Simulation summary

1. Li2CoW2O8 [P-1]: PBE mass density 6.79 g/cm³, energy relative to competing phases 34 meV per atom, energy of cohesion 5.84 eV/atom
2. AlNbWO7 [R3]: r2SCAN mass density 3.56 g/cm³, energy relative to competing phases 53 meV per atom, energy of cohesion 6.51 eV/atom
3. K2SrP6 [R-3m]: LAK volume 27 Å³/atom
4. Rb2ICl2 [Cmmm]: PBE mass density 2.40 g/cm³, energy relative to competing phases 22 meV per atom, energy of cohesion 2.71 eV/atom
5. LiPtPb [P63/mmc]: r2SCAN theoretical band gap 0.0 eV
6. scheelite-type thallous perrhenate: DD-r2SCANH with spin-orbit coupling DD-r2SCANH minimum direct gap minus fundamental gap 0.06 eV
7. Li2BeF4 (dilithium tetrafluoroberyllate) [Fd-3m]: r2SCAN0 volume 8 Å³/atom; vs measured: Li2BeF4 (R-3): volume = 10.82 Å³/atom (diffraction)
8. AuCl (aurous chloride) [Cmme]: r2SCAN+rVV10 mass density 7.91 g/cm³, energy relative to competing phases 23 meV per atom, energy of cohesion 2.86 eV/atom; vs measured: AuCl (I41/amd): density = 7.57 g/cm³, cohesive energy = 526 kJ/mol (heats of formation)
9. BaCrCoP2 [I-4m2]: r2SCAN E_form -0.9 eV/atom
10. La3MnON4 [I4/mcm]: PBE maximum local moment m_max 1.11 Bohr magnetons, magnetic polarization J 0.00 T, abs(P(EF)) 0.0 %, energy by which FM order is favored over the best competing order -38 meV per magnetic atom
11. SrMn2As2 [I4/mmm]: r2SCAN maximum local moment m_max 3.88 Bohr magnetons, magnetic polarization J 0.00 T, energy by which FM order is favored over the best competing order -444.6 meV per magnetic atom; vs measured: SrMn2As2 (trigonal CaAl2Si2-type, P-3m1): ordered moment = 3.6 μB (for Mn, neutron diffraction)
12. NaB2CN [Pmmn]: the RPA on the volume (on PBEsol's orbitals) V0 (RPA) 10.92 Å³/atom
13. Sr2GeP4 [Fdd2]: r2SCAN theoretical smallest direct gap 0.19 eV
14. SrHgF4 [I41/amd]: r2SCAN+rVV10 compression modulus 92 GPa
15. rhombohedral lanthanum gallium oxide: r2SCANh theoretical smallest direct gap 5.59 eV, mass density 7.29 g/cm³, energy relative to competing phases -18 meV per atom; vs measured: LaGaO3 (orthorhombic perovskite, Pnma): band gap = 4.4 eV; LaGaO3 (perovskite, Pnma): density = 7.208 g/cm³ (from unit-cell volume)
16. Ti2BN [Cmcm]: r2SCAN volume 10 Å³/atom
17. Bi2ONF [Pnma]: r2SCAN+D4 E_form -1.0 eV/atom
18. CsNa3(N3)4 [C2/m]: r2SCAN magnetic moment per atom 0.0 μB/atom
19. MoMnB2 [Pmc21]: r2SCAN E_form -0.5 eV/atom
20. BaMgZn [Pnma]: PBE mass density 4.09 g/cm³, energy relative to competing phases 4 meV per atom, energy of cohesion 1.64 eV/atom, density of states at the Fermi level 0.65 per eV per atom
21. WMoS3 [R3m]: r2SCAN+rVV10 magnetic moment per atom 0.0 μB/atom
22. delta-molybdenum monocarbide: PBE modulus of elasticity in shear 153 GPa, Young's modulus (Y) 399 GPa
23. BaRu2O6 [F222]: r2SCAN magnetic moment per atom 0.0 μB/atom
24. MnAsO4 (manganese(III) arsenate) [P-1], element: Mg: r2SCAN+U mean binding energy of Mg in the voids 5.73 eV per atom, mean voltage on filling with Mg 2.86 V, swelling on filling with Mg 8.0 %, energy above rivals once filled with Mg 14 meV per atom, mean voltage of filling it with Mg 2.86 V
25. CsBiP2S6 [Pc]: r2SCAN+rVV10 volume 27 Å³/atom
26. Cs2ScBr5 [Cmcm]: r2SCAN+rVV10 theoretical band gap 3.3 eV
27. Ac3O4(N3) [R-3m]: r2SCANh E_form -2.5 eV/atom
28. MgW3N6 [P63/mmc]: r2SCAN mass density 11.44 g/cm³, energy relative to competing phases 63 meV per atom, energy of cohesion 6.08 eV/atom
29. Rb2KCrO4 [P21]: r2SCAN+U (remark: the magnetic order is undecided) maximum local moment m_max 0.77 Bohr magnetons, magnetic polarization J 0.08 T, energy by which FM order is favored over the best competing order 0.0 meV per magnetic atom
30. Sr2La2Fe4O11 [Amm2]: PBE+U mass density 5.72 g/cm³
31. LiZr3S6 [R-3]: r2SCAN+rVV10 theoretical band gap 0.0 eV
32. EuNi2Si2 [I4/mmm]: r2SCAN E_form -0.7 eV/atom